Simulation summary

crystal & symmetry & system & method & remark & E$_{f}$ [eV atom⁻¹] & experiment \\
\hline
Cd$_{6}$Yb & I23, #197 & - & PBEsol & - & -0.21 & - \\
Ca$_{2}$Ge & Pnma, #62 & - & SCAN & - & -0.67 & - \\
BaHo2ZnO5 & Pnma & - & LDA & - & -3.27 & - \\
D022 VPt3 & I4/mmm & - & r2SCAN+D4 & - & -0.52 & formation enthalpy -110 kJ/mol, or -0.284 eV/atom (direct synthesis calorimetry at 1473 K) \\
D023 HfAl3 & I4/mmm & - & PET-MAD (a learned potential that was trained on r2SCAN), at its own relaxed structure and not DFT's & - & -0.42 & formation enthalpy -148 kJ/mol (powder, 300 K, high-temperature direct drop calorimetry) \\
rhombohedral Bi2Se3 & R-3m & - & r2SCAN-L & - & -0.44 & formation enthalpy -139.6 kJ/mol (powder, 298 K, EMF of concentration cells) \\
L10 RhTi & - & - & r2SCAN+rVV10 & - & -0.79 & RhTi (phase not stated): formation enthalpy -143 kJ/mol (calorimetry at 1400 K, high-temperature mixing calorimetry) \\
Al$_{2}$Yb & Fd$\bar{3}$m, #227 & - & LAK & - & -0.49 & - \\
AuYGe & P6$_{3}$mc, #186 & - & vdW-DF3-opt2 & - & -0.89 & - \\
cubic Laves phase Ni$_{2}$Sc & - & - & rVV10 & - & -0.53 & formation enthalpy -129 kJ/mol (give or take 0.024, by direct synthesis calorimetry) \\
CdEuGeS$_{4}$ & Ama2, #40 & - & PBEsol & - & -1.00 & - \\
InKS$_{2}$ & C2/c, #15 & - & MS2 & - & -1.02 & - \\
Rh2TiSn & I4/mmm & - & HSE06 & - & -0.97 & - \\
rutile (TiO$_{2}$) & - & geometry optimized with r2SCAN & RPA & from hcp Ti & -3.19 & formation enthalpy -218 kcal/mol (rutile, 298 K) \\
tetragonal TlS & I4/mcm, #140 & - & r2SCAN+rVV10, corrected for spin-orbit coupling & - & -0.28 & formation enthalpy -52.72 kJ/mol (298 K) \\
Cs$_{5}$P$_{5}$Se$_{12}$ & P$\bar{4}$, #81 & - & rVV10 & - & -0.60 & - \\